First-principles data

1. HgPbS$_2$ [#160], gold incorporated on the mercury sublattice (AuHg), substitution level 1/7: r2SCAN+rVV10 net spin moment of the cell 1 μB, largest spin moment on one atom 0.196 μB
2. Ni$_6$PtCoSi$_8$ [#6]: DFT (PBE) density of states within about 0.4 eV of the Fermi level 0.275 states/eV per atom
3. (100) layered perovskite TiLaLiO$_4$ surface, 7.5 Å thick layer: PBEsol+U ionization potential 5.09 eV
4. (11$\bar{2}$0) Zn$_4$S$_3$Te surface [#156], 3.9 Å thick layer: DFT (r2SCAN) electron affinity 2.76 eV
5. YPb2VO6 [Amm2], (010) surface, 12.4 Å film: vdW-DF (remark: doubtful: it includes the strain energy of another functional's geometry) surface energy 0.61 J/m2
6. Mg$_3$AsSb [#25]: SCAN calculated band gap 0.77 eV
7. TaWMo2N4 [P3m1], neutral N vacancy (next to 1 Mo and 3 W), 32-atom cell: DFT (PBE) density of states within about 0.4 eV of the Fermi level 0.607 states/eV per atom
8. (11$\bar{2}$0) wurtzite aluminum antimonide surface [#186], 13.1 Å thick layer: HSE06@PBE calculated band gap 1.58 eV [measured: bulk AlSb (zincblende, F-43m): band gap 1.58 eV (300 K)]
9. (010) alpha-tin monosulfide surface [#62], 8.1 Å thick layer: HSE06@PBE calculated band gap 1.63 eV [measured: bulk SnS (alpha-SnS, orthorhombic Pnma): band gap 1.05 eV]
10. moganite (silica), (001) slab, 13.7 Å thick layer: HSE06@PBE electron affinity 4.07 eV [measured: SiO2 (amorphous): electron affinity 0.9 eV (300 K, approximate)]
11. Bi$_2$Sb$_2$Se$_3$S$_3$ [#8], freestanding sheet, 1 monolayer: PBE0@PBE (remark: doubtful) electron affinity 4.64 eV
12. CoAuCuIn [F-43m], Al substituting for Au, 25% Al: DFT (LDA) density of states within about 0.4 eV of the Fermi level 0.661 states/eV per atom
13. Al$_6$Te$_2$SSe$_3$, freestanding sheet: PBE+D3(BJ) (remark: doubtful) ionization potential 5.66 eV
14. AlGa$_4$Sb$_5$ [#44]: DFT (LDA) formation energy -0.16 eV/atom
15. (001) B1 rubidium fluoride surface, 8.4 Å thick layer: DFT (PBEsol) mean distance to the nearest neighbour 2.778 Å, distance between the film's outermost nuclei 5.594 Å, shortest distance between two atoms 2.759 Å
16. AlGaIn₄As₅P [Cm]: PET-OMAD-S (machine-learned potential) volume 25.9 Å³/atom